MgIrGa (I4mm), +2% biaxial strain in the (001) plane, other dimensions held
functional: GGA-PBEsol
density of states N(E) averaged over approximately EF ± 0.2 eV: 0.488 states/eV per atom
average Fermi velocity: 3.435 10⁵ m/s
E(ε) − E(0): 11.59 meV atom⁻¹
average in-plane stress (tensile positive): 5.738 GPa

rutile SnO2, +3.6% isotropic strain within the (110) plane
functional: rigid-ion Morse (force field)
mean atomic volume: 13 Å^3/atom
measured: unstrained SnO2 (P42/mnm): volume 11.91 Å³/atom (diffraction)